First-principles data

## Ba13O12 [I4/m, no. 87]
r²SCAN, for the best-conducting or the mean polarisation results
interband onset energy (interband ε₂ = 1, best-conducting or average polarisation): 4.77 eV
lowest plasmon energy for the most conductive or the average polarisation: 1.37 eV

## ilmenite-type TlSbO3 [R-3]
HSE06+D3 results
magnetic moment: 0.00 Bohr magnetons per atom

## CaBi2 [Cmcm, no. 63]
rev-vdW-DF2 results
V/N: 30.6 A^3/atom
measured: volume = 30.82 Å³/atom (diffraction)

## LaNi3O6 [C2/m, no. 12]
r²SCAN+U results
V/N: 12.2 A^3/atom

## Cu9Al3Si [P-43m, no. 215]
r²SCAN results
photon-energy span of the hyperbolic band: 0.00 eV
chroma C*: 3
CIE 1976 lightness (L*): 83
a* (CIE 1976 L*a*b*): 3
colour coordinate b*: 1
smallest principal value of ħω_p: 3.94 eV

## Ti3Ni20P6 [Fm-3m, no. 225]
GGA-PBEsol results
crystallographic density D_x: 7.65 g/cm³
DOS at E_F: 0.72 per eV per atom

## Mg6NbO8 [Cmmm, no. 65]
r²SCAN with independent particles and G0W0's gap results
electronic contribution to the relative permittivity at the independent-particle level: 3.42
photovoltaic efficiency limit for an absorber thickness of 500 nm: 3.8 %
α at λ = 589 nm: 0.00 per μm

## Mg6Sn2NH [Fm-3m, no. 225], (111)-oriented surface
r²SCAN results
surface energy σ: 0.57 J/m2

## ordered BaZr0.875Ti0.125O3 [Pm-3m, no. 221]
HSE results
calculated electronic band gap: 4.22 eV

## PaO2Br [Cmcm, no. 63]
r²SCAN results
remark: without LO-TO splitting
highest phonon wavenumber at q = 0 (without LO–TO splitting): 584 cm-1

## KAu3SnSi2Te6 [P312, no. 149], (10-10)-oriented surface
r²SCAN+rVV10 results
surface energy σ: 0.29 J/m2

## Hf2Zr2PtCu [P4/mmm]
r²SCAN results
ΔE_f: -0.44 eV/atom

## Ga2GeO5 [P-1, no. 2]
HSE results
ΔE_f: -1.85 eV/atom

## Cs3Rh2Cl9 [P6_3/mmc, no. 194]
HSE results
calculated electronic band gap: 3.11 eV

## HgIn4P4S [R3m, no. 160]
r²SCAN+rVV10 results
lattice thermal conductivity κ_a at 300 K from r2SCAN BTE calculations: 6.45 W/mK
lattice thermal cond. κ_latt ∥ b (T = 300 K, r2SCAN, Boltzmann eq.): 6.45 W/mK
r2SCAN BTE lattice thermal conductivity along c at 300 K: 1.47 W/mK
phonon MFP at 50% of cumulative κ_L at 300 K from the Boltzmann transport equation with r2SCAN: 27.5 nm
lattice contribution to the thermal conductivity at 300 K (directional average, single isotope per element, r2SCAN + BTE): 4.81 W/mK
fractional four-phonon contribution to the inverse lifetime of heat-carrying phonons at 300 K from Boltzmann transport theory at the r2SCAN level: 24.5 %

## Ba2GeO4 [Pnma]
r²SCANh results
calculated electronic band gap: 5.89 eV

## Ag2AuIrS4 [Pbam, no. 55]
HSE results
ΔE_f: -0.27 eV/atom

## Na2BaCaBi3 [P2_13, no. 198]
GGA-PBEsol results
V/N: 34.3 A^3/atom

## Bi2Hg2TaO4F4 [P2_1/c, no. 14]
r²SCAN+rVV10, from the optical spectrum results
Drude plasma frequency: 3.24 eV

## Li2ScMgPbBi [R3m, no. 160]
HSE results
magnetic moment: 0.00 Bohr magnetons per atom

## LiIn3GaP3TeS [Imm2, no. 44]
HSE results
calculated lowest direct bandgap: 1.19 eV

## Fe2Ni [P-3m1, no. 164], (0001)-oriented surface
r²SCAN results
work function: 3.86 eV

## ordered Ga0.5Al0.5Sb [P-4m2, no. 115], pair: Al Ga
a learned potential results
energy cost of the most favorable two-atom site exchange from a machine learning interatomic potential, in cells relaxed by that potential and not by DFT: -0.01 eV
MLIP energy of the most stable alternative ordering relative to the crystal (smallest cells, or any cell if clearly below the crystal, relaxed with the MLIP but not DFT): -3 meV per atom

## Ba3Ca2Ge2N6 [C2/m]
r²SCAN results
V/N: 18.0 A^3/atom